DFT results

At the DFT (PBEsol) level, N2 Ta1 W1 in Cm shows a volume per atom of 12.2 Å³/atom.
At the vdW-DF-C09 level, Mo1 Se1 Te1 in Cm shows a hole effective mass mh* harmonically averaged over directions of 1.545 mₑ.
At the PBEsol+U level, a neutral O interstitial in L12 Fe3Pt in Pm-3m (32-atom cell) shows a D(E) averaged from about 0.4 eV below to about 0.4 eV above EF of 0.628 states/eV per atom, a spin polarization near EF of -66.84 %, a total spin magnetic moment of the cell of 77.53 μB and a max. atomic spin moment ms of 3.333 μB.
At the DFT-LDA level, Sb incorporated on the Si sublattice in Ge1 Si1 Ti2 in C2/m (1 in 7) (remark: doubtful: it includes the strain energy of another functional's geometry) shows an energy of substitution of 0.56 eV.
According to DFT (PBE), O incorporated on the N sublattice (site 3 of 6) in Al1 Ga2 N3 in P3m1 (1 in 18) has a lattice parameter a of 3.202 Å, a c-axis lattice parameter of 15.60 Å, a doped-site bond distance d_avg, averaged over the 4 nearest neighbours of 2.003 Å and a relative change in volume per atom of 1.357 %.
At the DFT (PBEsol) level, the (001) facet of MnP-type PtGe (12.2 Å film) shows a surface energy γ of 1.37 J/m2.
According to DFT (PBEsol), B substituting for C in TaNb2CN2 in C2 (under +2.4% of biaxial strain in the (100) plane (on the ordered crystal's own axes), 1 in 4) (remark: doubtful: it includes the strain energy of another functional's geometry) has an energy of substitution of 1.21 eV.
According to DFT (PBEsol), the (11-20) facet of Ag1 Al1 in R-3m (10.2 Å film) has a surface energy γ of 1.04 J/m2.
At the HSE06 hybrid DFT level, the (010) surface of PdSeS in P21/c (11.4 Å film) shows an electron affinity χ of 4.73 eV.
At the DFT (PBE) level, the (100) facet of Bi1 Sb1 Se3 in Pnma (17.4 Å film) shows an average distance from each atom to its closest neighbor of 2.720 Å and a smallest interatomic separation of 2.588 Å.
At the DFT (PBE) level, As1 In1 Pd5 in P4/mmm shows a D(E) averaged from about 0.4 eV below to about 0.4 eV above EF of 0.213 states/eV per atom.
At the DFT (PBEsol) level, the (111) surface of fcc La in Fm-3m (11.8 Å film) shows an average distance from each atom to its closest neighbor of 3.509 Å, a distance between the top and bottom atomic planes of the slab of 8.611 Å and a smallest interatomic separation of 3.509 Å.
According to DFT (PBEsol), Ge2 Pt1 in Pnnm has a ΔEf of -0.39 eV per atom.
According to MACE-MPA-0 (machine-learned potential), NbMo in P2/m has a lowest zone-centre optic mode frequency (negative when imaginary) of 120.3 cm^-1.
In the lab, As (R-3m) shows a volume of 21.52 Å³/atom (299 K, diffraction). At the DFT-LDA level, gray As in R-3m shows a volume per atom of 20.5 Å³/atom.
At the HSE06@PBE level, the (11-20) facet of S1 Se1 Zn2 in P3m1 (5.9 Å film) shows a calculated direct gap Eg,dir of 3.442 eV.